Simulation summary

LaCuOS (P4/nmm)
functional: HSE
calculated least direct gap: 2.99 eV
density: 6.12 g/cm³
lab value: band gap = 3.1 eV (298 K), density = 6.14 g/cm³ (measured density)

monoclinic CaSeO<sub>4</sub>·2H<sub>2</sub>O (C2/c)
functional: r²SCAN+rVV10
calculated least direct gap: 4.96 eV

monoclinic Cs<sub>3</sub>O<sub>4</sub>Sb (P2<sub>1</sub>/m)
functional: HSE
calculated least direct gap: 4.55 eV

monoclinic B<sub>2</sub>Na<sub>3</sub>O<sub>6</sub>Sc (P2<sub>1</sub>/c)
functional: r²SCAN
calculated least direct gap: 4.44 eV

rhombohedral CF<sub>2</sub>NY<sub>3</sub> (R-3m)
functional: r²SCAN
calculated least direct gap: 0.56 eV

β-zirconium chloronitride
functional: HSE
calculated least direct gap: 3.18 eV
lab value: smallest direct gap = 3.4 eV (at an unstated temperature, by optical absorption)

Li3VO4 (Pmn21)
functional: HSE
calculated least direct gap: 5.81 eV
lab value: optical gap = 3.87 eV (single crystal, UV-visible transmission edge)

trigonal MgO<sub>6</sub>OsSr (P-31c)
functional: HSE
calculated least direct gap: 2.47 eV

hexagonal ordered Na<sub>0.5</sub>Li<sub>0.5</sub>O (P6<sub>3</sub>/mmc)
functional: HSE
calculated least direct gap: 3.71 eV

rhombohedral Al<sub>2</sub>Ba<sub>3</sub>H<sub>4</sub>Si<sub>2</sub> (R-3m)
functional: r²SCAN+rVV10
calculated least direct gap: 0.99 eV

BaBeSe2 (C2/c)
functional: HSE
calculated least direct gap: 3.39 eV

orthorhombic AgInMg<sub>2</sub>Te<sub>4</sub> (Pmn2<sub>1</sub>)
functional: HSE
calculated least direct gap: 2.02 eV